{"compound": "ReTiCa2O6", "space_group": "P21/c", "method": "r²SCAN", "largest atomic moment [μB]": 1.17, "lead of parallel spins over the best other order [meV per magnetic atom]": -342.6}
{"compound": "LiAlC2O6", "space_group": "I-42d", "method": "HSE06", "theoretical band gap [eV]": 7.11}
{"compound": "Hg2K", "space_group": "Fmmm", "method": "r²SCAN", "volume [Å³/atom]": 31.8, "experimental value": "Hg2K (Imma): volume 30.55 Å³/atom (diffraction)"}
{"compound": "lithium orthothiostannate", "space_group": "I-4", "system": "compare: structure", "method": "RPBE", "volume in RPBE [Å³ per atom]": 23.55, "formation energy in RPBE [eV per atom]": -1.005}
{"compound": "PF3", "space_group": "P63mc", "method": "HSE06", "theoretical band gap [eV]": 7.35}
{"compound": "ReMo3", "space_group": "Pm-3n", "method": "r²SCAN", "formation energy [eV/atom]": 0.00}
{"compound": "Bi2Mg2Sr", "space_group": "P-3m1", "method": "HSEsol", "formation energy [eV/atom]": -0.75}
{"compound": "TlBI4", "space_group": "I-42m", "method": "r²SCAN", "net magnetic moment [μB/atom]": 0.00}
{"compound": "ZnK4As2", "space_group": "R-3m", "method": "HSE06", "theoretical least direct gap [eV]": 1.39, "density [g/cm³]": 2.38, "energy above competing phases [meV/atom]": -63}
{"compound": "Ga2Cu4La", "space_group": "I4/mmm", "method": "r²SCAN", "net magnetic moment [μB/atom]": 0.00}
{"compound": "Cd2Ca", "space_group": "Fd-3m", "method": "PBE", "density [g/cm³]": 5.66, "energy above competing phases [meV/atom]": 20, "cohesive energy [eV/atom]": 1.46, "states at Fermi level [per eV per atom]": 0.55}
{"compound": "Mn2NaSbS", "space_group": "I41md", "method": "r2SCAN+rVV10", "volume [Å³/atom]": 22.9}